1. CsMn2P2 (space group I4/mmm), spins ferromagnetic: DFT-PBEsol average DOS within approximately ±0.4 eV of the Fermi level 0.678 states/eV per atom, spin polarization around the Fermi energy -60.11 %, largest on-site spin moment 1.792 μ_B; vs expt.: CsMn2P2 (I4/mmm): ordered moment = 2.94 μB (for Mn, 3.5 K, neutron powder diffraction)
2. NbTi3O8 (space group C2/m): DFT-PBE (remark: doubtful) average DOS within approximately ±0.4 eV of the Fermi level 0.359 states/eV per atom, spin polarization around the Fermi energy 20.14 %
3. Y2C3 (yttrium sesquicarbide) (space group I-43d), uniaxial strain ε = -0.5% along [111]: DFT-PBEsol average DOS within approximately ±0.4 eV of the Fermi level 0.353 states/eV per atom, strain energy E_s -0.015 meV per atom, uniaxial stress (tension positive) -0.400 GPa
4. MoWTe4 (space group Pm), +3% biaxial strain parallel to (001), zero out-of-plane strain: PBE+D3(BJ) average DOS within approximately ±0.4 eV of the Fermi level 0.372 states/eV per atom, mean in-plane stress σ_∥ (positive = tensile) 5.114 GPa